Computed values

formula  space group  system  functional  remark  result  lab value
(010) InLiSe2 surface  Pna2_1, #33  film 8.4 angstroms in thickness  DFT-r2SCAN  -  theoretical band gap 2.35 eV  bulk InLiSe2 (Pna21): band gap 2.83 eV (300 K, UV-vis-NIR transmission)
(110) GeLaNi2Si surface  I4mm, #107  film 6.2 angstroms in thickness  DFT (LDA)  doubtful: it includes the strain energy of another functional's geometry  surface energy 1.64 J/m2  -
Hf3ZrO8  Amm2  -  DFT-HSE06  -  theoretical widest gap near the Fermi level 6.041 eV; theoretical gap between filled and empty levels 6.041 eV  -
monoclinic GaTe  C2/m  -  PET-MAD-S 1.6 (machine-learned potential)  doubtful: it includes the strain energy of another functional's geometry  formation energy -0.45 eV/atom  formation enthalpy -78.8 kJ/mol (298 K, calorimetry)
IrCoGe2  P21  (100) surface, 14.2 Å film  DFT-PBEsol  -  surface energy 1.79 J/m2  -
(010) Ga2InP3 surface  Imm2, #44  film 11.8 angstroms in thickness  revPBE  -  ionization energy 5.24 eV  -
hcp Re  P63/mmc  (11-20) surface, 6.9 Å film  DFT (LDA)  doubtful: it includes the strain energy of another functional's geometry  surface energy 3.75 J/m2  -
NiCo2S4  I41/amd  -  DFT-PBEsol  -  lattice constant a 6.506 Å; lattice constant c 9.188 Å  -
(100) ordered SnS0.5Se0.5 surface  Pmn2_1, #31  film 4.1 angstroms in thickness  DFT-HSE06  -  electron affinity 3.88 eV  -
GeSiTi  Fdd2, #43  -  PW91  -  volume 15.2 Å³/atom  -
In2AlAs3  I-4m2  (100) surface, 10.5 Å film  DFT-PBE  -  electron affinity 4.11 eV  -
S2ScTl  P6_3/mmc, #194  substitutional N impurity at the S site, on 1 of 16 sublattice sites  DFT-r2SCAN  -  lattice constant a 3.772 Å; lattice constant c 14.75 Å; mean distance from the doped site to its 3 nearest neighbours 2.086 Å; change in volume per atom -2.310 %  -
As2BiMg6Sb  Fmm2, #42  -  RPBE  -  theoretical band gap 0.17 eV  -
(110) zinc-blende AsGa surface  F-43m, #216  film 8.2 angstroms in thickness  DFT-PBE  -  ionization energy 4.98 eV  ionisation energy 5.47 eV ((110) face)
(010) orthorhombic PdS2 surface  -  film 8.4 angstroms in thickness  r²SCAN+rVV10  doubtful: the gap is so narrow that the bands may be crossed or inverted  theoretical band gap 0.12 eV  bulk PdS2 (Pbca): band gap 0.8 eV (powder, upper end of quoted experimental range 0.7-0.8 eV)
SrPbTi2O6  I-42m  -  DFT-PBEsol  -  theoretical band gap 1.86 eV  Pb0.5Sr0.5TiO3 (alloy): optical gap 3.55 eV (film)